Crystal, Symmetry, Case, lab value, Method, Remark, Result
AlBNP, P3m1, "(11-20) surface, 9.5 Å film", -, HSE06@PBE, -, electron affinity χ 3.08 eV
monoclinic Ga2Al3Sb5, Cm, "neutral vacant Al site (VAl) (site 2 of 3), 30-atom supercell, elemental reference states", -, MACE-MPA-0 (machine-learned potential), -, formation energy E_f 1.55 eV
rhombohedral RuAl (ruthenium aluminide), R-3m, "neutral vacant Ru site (VRu), 32-atom supercell at +1% (111) epitaxial strain", -, revPBE, -, electronic DOS in a window of about ±0.4 eV centered on the Fermi energy 0.724 states/eV per atom
rhombohedral CuZn(10-10), R-3m, 5.3 Å slab, -, WC, doubtful: it includes the strain energy of another functional's geometry, surface formation energy 1.81 J/m2
orthorhombic La3In8Pb, Pmmm, -, -, PBE+D3(BJ), doubtful, electronic DOS in a window of about ±0.4 eV centered on the Fermi energy 0.442 states/eV per atom
rhombohedral MgCdS2(11-20), R3m, 6.1 Å slab, -, DFT-r2SCAN, -, theoretical minimum direct band gap 2.883 eV
PdPtSe4, P21/c, -, -, DFT-PBEsol, doubtful: the cell and its end members may not have kept one structure, alloy formation enthalpy from the Pa-3 parent compounds PdSe2 and PtSe2 -0.334 meV per atom
cubic BAs, F-43m, -, -, LAK, doubtful: it includes the strain energy of another functional's geometry, formation energy from the elements -0.09 eV atom⁻¹
Nb2AsP, Pmm2, -, -, DFT-HSE06, -, theoretical band-gap energy 0.00 eV
rhombohedral MgPb(11-20), R-3m, 5.3 Å slab, -, DFT-PBEsol, -, work function Φ 3.78 eV
gray antimony (Sb), -, -, "volume = 30.21 Å³/atom (299 K, diffraction)", SCAN, -, volume 30.1 A^3/atom
monoclinic Pd2GeSi(100), P21, 9.9 Å slab, -, RPBE, doubtful: it includes the strain energy of another functional's geometry, surface formation energy 0.37 J/m2
ZrPI, -, atomically thin sheet, -, PBE0@PBE, doubtful, electron affinity χ 3.98 eV
LiAgF4, P21/c, "(001) surface, 4.0 Å film", -, PBE+D3(BJ), doubtful: it includes the strain energy of another functional's geometry, surface formation energy 0.38 J/m2
tetragonal ZrSiO4 (zirconium silicate), I-4m2, "(100) surface plane, 3.7 Å slab", -, DFT-r2SCAN, -, valence band maximum below the vacuum level 7.67 eV
orthorhombic HfTa3Se5O3, Pmm2, -, -, MACE-MPA-0 (machine-learned potential), doubtful: the cell and its end members may not have kept one structure, alloy formation enthalpy from the Pmmm parent compounds HfTa3O8 and HfTa3Se8 92.03 meV per atom
wurtzite gallium nitride(10-10), -, 11.0 Å slab, -, DFT-r2SCAN, doubtful: it includes the strain energy of another functional's geometry, surface formation energy 1.86 J/m2
InTe, I4/mcm, "Br substituting for Te, 1 in 16", -, PET-OMat-S (machine-learned potential), -, substitution energy -0.65 eV
cubic SrPd3O4, Pm-3n, "neutral Sr-on-Pd antisite (SrPd), 32-atom supercell, elemental reference states", -, DFT-PBEsol, -, formation energy E_f -2.73 eV
YAlGe, Cmcm, "(100) surface, 6.1 Å film", -, DFT-PBE, -, electronic DOS in a window of about ±0.2 eV centered on the Fermi energy 0.480 states/eV per atom
SnGeSi2O8, P1, -, -, DFT-PBE, doubtful, m_h* (harmonic average over directions) 3.606 m_0
MoTeSe, -, atomically thin sheet, -, HSE06@PBE, -, theoretical band-gap energy 1.57 eV
orthorhombic Mg4ZnO5(001), Immm, 7.4 Å slab, -, PBEsol+D3(BJ), -, valence band maximum below the vacuum level 4.23 eV
orthorhombic TiSiO4 (titanium orthosilicate), Cmmm, "(100) surface plane, 15.7 Å slab", -, DFT-r2SCAN, -, valence band maximum below the vacuum level 7.82 eV
trigonal InGaSb2(11-20), P3m1, 4.5 Å slab, -, DFT-PBEsol, -, valence band maximum below the vacuum level 5.07 eV
monoclinic InScTe3, Cm, "atomically thin sheet, 1L", -, DFT (LDA), doubtful, valence band maximum below the vacuum level 5.07 eV
trigonal InGa3TeSe3, P3m1, "Bi at the Se position (BiSe) (site 2 of 3), Bi doping level: 8.33%", -, DFT (LDA), doubtful, net spin magnetisation per cell 0.347 Bohr magnetons; largest local magnetic moment (spin contribution) 0.055 Bohr magnetons
SnSSe, -, sheet, -, DFT-r2SCAN, -, theoretical largest gap near E_F 1.250 eV; theoretical HOMO-LUMO gap 1.250 eV
cubic AlN (aluminum nitride), F-43m, "(110) surface plane, 7.7 Å slab", -, MACE-MPA-0 (machine-learned potential), -, surface formation energy 2.19 J/m2
CrPtTe4, P-3m1, -, -, DFT-PBE, -, electronic DOS in a window of about ±0.2 eV centered on the Fermi energy 0.293 states/eV per atom; spin polarization near the Fermi level 14.81 %; largest local magnetic moment (spin contribution) 3.191 Bohr magnetons
LaYNb2O8, C2, -, -, DFT-PBEsol, -, mean bond length at the Nb site for 4-fold coordination 1.892 Å
stishovite (silica), P42/mnm, "(110) surface plane, 6.0 Å slab", -, DFT-PBE, -, mean NN distance 1.717 Å; film thickness measured between the outermost atomic centers 5.564 Å; minimum distance between any two atoms 1.678 Å